DD-r2SCANH predicts that TlVBr6 in C2/m has a computed E_g of 1.15 eV.
r2SCAN predicts that trigonal AgC2N3 in P3121 (+1% uniaxial strain along [1-100]) has a lattice constant c of 23.80 Å, a ρ_calc of 3.354 g/cm^3, a nearest-neighbor distance averaged over all atoms of 1.334 Å, a shortest N–neighbor distance in the first coordination shell of 1.167 Å, a distance from nitrogen to the furthest atom in its first coordination sphere of 1.283 Å and a strain averaged over the two transverse directions of -0.333 %. In the lab, unstrained AgC2N3 (P3121) shows a = 3.601, c = 22.868 Å (single crystal, X-ray diffraction).
PBEsol gives MgCd5Se4Te2 in P31m (remark: doubtful) a static dielectric constant ε_0 of 10.5.
HSE06 gives Cu2SnS2Se in Imm2 an electron effective mass m* of 0.12 m0.
MS-B86bl gives CaCr2As2 in P-3m1 (remark: not the ground state) a V/N of 22.0 A^3/atom.
HSE06 predicts that BaIr2Pd in R3m has a V/N of 23.0 A^3/atom.
OFR2 predicts that NbMo2CN2 in Amm2 has a DOS near E_F (about ±0.2 eV) of 0.338 states/eV per atom.
PBEsol predicts that MgHg3ZnTe5 in R3m (under an applied pressure of 1.5 GPa) has a V/N of 31.9 A^3/atom.
PBEsol predicts that Y2CN2O2 in P-3m1 (remark: without LO-TO splitting) has an ω_max(Γ) of 2112 cm^-1.
r2SCAN-L gives Pb2SnSeTe2 in Imm2 (remark: doubtful: it includes the strain energy of another functional's geometry) a ΔH_f of -0.47 eV/atom.
HSE06 predicts that Cs2KRbPt2C4 in Cm has a ΔH_f of -0.13 eV/atom.
HSE06 predicts that MnP-type WP in Pnma (biaxially strained by -1% in the (010) plane) has a computed E_g of 0.00 eV. Experiment gives unstrained WP (Pnma) a band gap of 0 eV (a metal, no gap).